First-principles data

When tetragonal intermetallic Ti5ZnAl4 (P4/mmm, #123) is calculated with DFT (LDA), the computed bandgap is 0.00 eV.

We ran DFT-PBEsol on orthorhombic SrAuAs (strontium gold arsenide) (Cmcm, #63) and found that its V/N is 25.2 A^3/atom.

When orthorhombic intermetallic Sc2Rh2Zn (Immm, #71) is calculated with MACE-MPA-0 (machine-learned potential), the formation energy from the elements is -0.77 eV atom⁻¹.

We ran DFT-PBEsol on rhombohedral NaLiAl2O4 (sodium lithium aluminum oxide) (R-3m, #166) ((1,1) superlattice) (remark: doubtful: two programs disagree under PBEsol) and found that its orientation-averaged phonon thermal conductivity at 300 K is 17.70 W/m·K and its average κL at 300 K (isotopically pure) is 18.03 W/m·K.

We ran DFT-r2SCAN on rhombohedral Ga2In3AsP4 (R3m, #160) (remark: without LO-TO splitting) and found that its highest-frequency Γ mode without LO–TO splitting is 366 cm⁻¹.

We ran DFT-r2SCAN on hexagonal hafnium diboride and found that its density of states N(E) averaged over approximately EF ± 0.4 eV is 0.091 states/eV per atom, its polarization-averaged intraband plasma energy is 4.774 eV, its in-plane Drude plasma frequency is 4.841 eV, its ωp ∥ c is 4.637 eV, its ρ0λ averaged over transport directions is 22.20 10⁻¹⁶ Ω m² and its ab-plane ρ × λ is 21.55 10⁻¹⁶ Ω m².

We ran TM on trigonal Ta2C (ditantalum carbide) (P-31m, #162) and found that its V/N is 13.7 A^3/atom. In the lab, Ta2C (P-3m1) shows a volume of 13.77 Å³/atom (293 K, diffraction).

When trigonal Nb3VZn2C2 (niobium vanadium zinc carbide) (P3m1, #156) is calculated with DFT-PBEsol (remark: doubtful), the phonon-limited basal-plane resistivity at 300 K is 70.31 μΩ cm, the ρph(300 K) along c is 86.66 μΩ cm, the electron-phonon coupling constant λ is 0.386 and the electronic mean free path ℓ at 300 K is 4.875 nm.

When rhombohedral Ga4InP3Sb2 (R3m, #160) ((0001)-plane biaxial strain: +3%) is calculated with DFT-PBEsol, the E_strained − E_unstrained is 17.92 meV/atom and the mean in-plane stress (negative in compression) is 3.721 GPa.

We ran OFR2 on NiTeSe (P3m1) and found that its density of states N(E) averaged over approximately EF ± 0.2 eV is 0.470 states/eV per atom and its mean Fermi velocity ⟨vF⟩ is 5.204 10⁵ m/s.

When SrRhAs (P63/mmc) is calculated with DFT-PBEsol, the ab-plane ρ × λ is 8.094 10⁻¹⁶ Ω m², the ρλ product along [001] is 47.31 10⁻¹⁶ Ω m², the Poisson's ratio from the Hill-averaged bulk and shear moduli is 0.330, the polycrystalline longitudinal sound velocity is 4.335 km s⁻¹, the isotropic aggregate VS is 2.185 km s⁻¹ and the θD from the mean sound velocity is 258.3 K.

When Ba2SrBi2 (P-3m1) is calculated with PET-OMat-S+D3(BJ) (machine-learned potential), the lowest zone-center optical phonon frequency (negative if imaginary) is 46.28 cm⁻¹, the orientation-averaged phonon thermal conductivity at 300 K is 0.850 W/m·K, the in-plane (⊥ c) lattice thermal conductivity at 300 K is 0.797 W/m·K, the κph ∥ c at 300 K is 0.957 W/m·K and the average κL at 300 K (isotopically pure) is 0.850 W/m·K.

When monoclinic Cd2PbSnSeTe3 (Pm, #6) is calculated with MS0, the computed bandgap is 0.72 eV.

We ran r²SCAN+rVV10 on tetragonal Sb4AlP4As (I-4m2, #119) and found that its computed bandgap is 0.00 eV.

We ran DFT-r2SCAN on cubic Ca3AlO (calcium aluminum oxide) (Pm-3m, #221) (under uniaxial strain of +1% in the [110] direction) (remark: doubtful: the k-mesh, or the interpolation on it, may be too coarse) and found that its V/N is 22.6 A^3/atom.

When CaYPt2 (P4/mmm) (+1.5% uniaxial strain along [001], other dimensions held) is calculated with DFT-r2SCAN, the average nearest-neighbor distance is 2.994 Å, the minimum first-shell distance around Pt is 2.953 Å and the longest Pt bond length in the first coordination shell is 3.816 Å.